Computed values

[LAK] ordered HfSnS₃.₅Te₀.₅ [Cm] (remark: doubtful): directionally averaged hole effective mass (harmonic mean) = 0.507 m0
[MACE-MPA-0 (machine-learned potential)] MnSnBi [Fmmm], under biaxial strain of -0.75% in the (010) plane: cell volume per atom = 22.1 Å^3/atom
[PET-OMat-S (machine-learned potential)] Fe₃TlTe₃ [P6₃/m], under uniaxial strain of +1% in the [0001] direction: cell volume per atom = 24.4 Å^3/atom [experiment: unstrained Fe3TlTe3 (P63/m): volume 22.84 Å³/atom (diffraction)]
[DFT (PBE)] rutile HfO2 [P42/mnm], +3.6% uniaxial strain along [100], other dimensions held: average electronic part of the relative permittivity = 4.684 [experiment: unstrained HfO2 (phase not stated): electronic permittivity 4 (refractive index squared)]
[mBJ] MgNiO₂ [R3̄m], under biaxial strain of +2.4% in the (0001) plane: total magnetic moment per atom = 0.00 μB/atom
[MACE-MPA-0 (machine-learned potential)] HfTaNi₆ [P6̄m2]: c44 = 78.00 GPa, Poisson's ratio (Hill) = 0.312, polycrystalline P-wave velocity = 5.244 km/s, v_t (polycrystal) = 2.741 km/s, Debye temperature from elastic constants = 392.2 K
[CHGNet 0.3.0 (machine-learned potential)] MnCoW2O8 [P2], -1.5% uniaxial strain along [001]: cell volume per atom = 11.8 Å^3/atom
[PW91] NiCu [C2/m]: total magnetic moment per atom = 0.10 μB/atom
[WC] FeBN₂ [P6̄m2] (remark: doubtful: it includes the strain energy of another functional's geometry): formation enthalpy = 0.00 eV/atom
[DFT-LDA] ordered PbS₀.₅Se₀.₅ [C2/m]: mass density = 8.280 g/cm3, average distance from each atom to its closest neighbor = 2.956 Å
[DFT (PBE)] BaSr₂Nb₃O₉ [P4/mmm] (remark: doubtful): density of states within about 0.4 eV of the Fermi energy = 0.250 states/eV per atom
[DFT (PBEsol)] quartz (silica) [P3₂21], P = 1.5 GPa: relative volume change = -4.191 %
[DFT-LDA] Zn3MgO4 [Cm] (remark: doubtful: it includes the strain energy of another functional's geometry): formation enthalpy = -1.67 eV/atom
[DFT (PBEsol)] Sc5TiN6 [P-3m1]: density of states within about 0.4 eV of the Fermi energy = 0.141 states/eV per atom
[DFT (PBE)] RuIn₃ [P4₂/mnm], under uniaxial strain of +1.5% in the [110] direction: elastic strain energy = 1.887 meV/atom, uniaxial tensile stress (negative in compression) = 1.758 GPa
[r2SCAN meta-GGA] ordered Sc₀.₇₅Al₀.₂₅N [Pm], lattice fixed to that of In₃AlN₄: average distance from each atom to its closest neighbor = 2.036 Å, mean distance d_avg of the 4 nearest atoms from the Sc site = 2.133 Å
[GW (G0W0@PBE)] 2H-PbI2 [P-3m1], +3% biaxial strain in the (0001) plane: theoretical band gap = 2.97 eV [experiment: unstrained PbI2 (P-3m1): band gap 2.4 eV]
[DFT-LDA] ordered GaTe₀.₅Se₀.₅ [P6̄m2], under biaxial strain of -2.4% in the (0001) plane: elastic strain energy = 10.23 meV/atom, average in-plane stress (tensile positive) = -2.702 GPa
[DFT (PBE)] CaCdAsCl [P-6m2] (remark: doubtful: it includes the strain energy of another functional's geometry): formation enthalpy = -1.09 eV/atom
[r2SCAN meta-GGA] NaCoMn2O6 [C2/m]: highest spin moment of any atom = 2.940 Bohr magnetons
[TPSS] Ga₂SeTe₂ [R3̄m]: density of states within about 0.2 eV of the Fermi energy = 0.396 states/eV per atom
[DFT-LDA] ordered PbS₀.₅Se₀.₂₅Te₀.₂₅ [Pmm2], P = 1 GPa (remark: doubtful: the gap is so narrow that the bands may be crossed or inverted): theoretical direct band gap = 0.379 eV
[DFT (PBEsol)] Mn₃ZnO₄ [R3̄m]: total magnetic moment per atom = 1.76 μB/atom
[AM05] Ni₅Cu₃In₄ [P3m1]: theoretical band gap = 0.00 eV
[MACE-MPA-0+D3(BJ) (machine-learned potential)] Hg₃Zn₃OTe₅ [P3m1]: lowest Γ-point phonon frequency excluding acoustic modes (imaginary reported as negative) = -227.9 cm^-1
[GFN1-xTB (tight binding)] TiSi₃C₄ [P3m1]: directionally averaged hole effective mass (harmonic mean) = 1.326 m0, Voigt–Reuss–Hill shear modulus = 88.97 GPa, VRH-averaged elastic modulus E = 230.7 GPa, c11 = 356.1 GPa, c12 = 132.1 GPa
[r2SCAN meta-GGA] Tl4V2O7 [P-3m1]: theoretical direct band gap = 2.858 eV
[r2SCAN meta-GGA] ordered Hf₀.₅Zr₀.₅MoSi [Pmc2₁], under biaxial strain of -0.8% in the (001) plane: unit cell dimension a = 3.477 Å, b-axis lattice constant = 8.130 Å, unit-cell edge length c = 7.000 Å, mass density = 8.690 g/cm3, average distance from each atom to its closest neighbor = 2.580 Å, shortest bond length from Mo to its first coordination sphere = 2.499 Å
[GFN1-xTB (tight binding)] aluminum arsenide (AlAs), under biaxial strain of -3% in the (001) plane: cell volume per atom = 21.1 Å^3/atom [experiment: unstrained AlAs (F-43m): volume 22.67 Å³/atom (diffraction)]
[SevenNet-l3i5 (machine-learned potential)] ordered GeS₀.₅Se₀.₅ [R3̄m]: formation enthalpy = -0.19 eV/atom
[DFT (PBEsol)] ZrNbTa₂Si₄ [Pmmm], P = 3 GPa: distance from Si to its farthest first-shell neighbor = 3.010 Å, relative volume change = -1.752 %
[DFT (PBE)] Li₄AuF₅ [R3̄m], lattice fixed to that of Li₄AgF₅: theoretical band gap = 0.52 eV